Calculated properties

Calculations on CaMgAsH (P4/nmm, No. 129) with r2SCAN+rVV10 yield a cell volume per atom of 18.1 Å3/atom.
With r2SCAN+rVV10, we obtain for Co2PtS3 (P63/mcm, No. 193) a cell volume per atom of 14.3 Å3/atom.
Calculations on CrCo4Ga2Si (P4/mmm, No. 123) with r2SCAN yield a cell volume per atom of 11.2 Å3/atom.
Calculations on Sr3LaNi2O8 (Amm2, No. 38) with r2SCAN yield a cell volume per atom of 12.7 Å3/atom.
With r2SCAN, we obtain for Mn4RuB2P (I4/mcm) a cell volume per atom of 10.7 Å3/atom.
With r2SCAN, we obtain for VRuRhZn (F-43m) a cell volume per atom of 13.2 Å3/atom.
Calculations on PbOs2O6 (Amm2, No. 38) with r2SCAN yield a cell volume per atom of 13.3 Å3/atom.
Calculations on LuFe4Ge2 (Pnnm, No. 58) (spin-restricted) with r2SCAN yield a cell volume per atom of 13.3 Å3/atom.
With r2SCAN, we obtain for Ba2PrNbO6 (R-3) a cell volume per atom of 16.1 Å3/atom. Experimentally, Ba2PrNbO6 (P21/c) has a volume of 15.77 Å³/atom (diffraction).
Calculations on AlNb3O6 (C2/m) with r2SCAN yield a cell volume per atom of 11.0 Å3/atom.
With PBE, we obtain for LiAsF6 (R-3, No. 148) a cell volume per atom of 13.1 Å3/atom.
With r2SCAN, we obtain for BeIn2S4 (I-42m) a cell volume per atom of 22.8 Å3/atom.
Calculations on Li2BaPbF6 (I4mm) with PBEsol yield a cell volume per atom of 12.3 Å3/atom.
With r2SCAN, we obtain for Na2MnOsO6 (P21/c, No. 14) a cell volume per atom of 10.2 Å3/atom.
Calculations on NaLaS2 (P21/c, No. 14) with r2SCAN yield a cell volume per atom of 23.8 Å3/atom.
Calculations on Ba2BiH (I4/mmm, No. 139) with r2SCAN+rVV10 yield a cell volume per atom of 33.6 Å3/atom.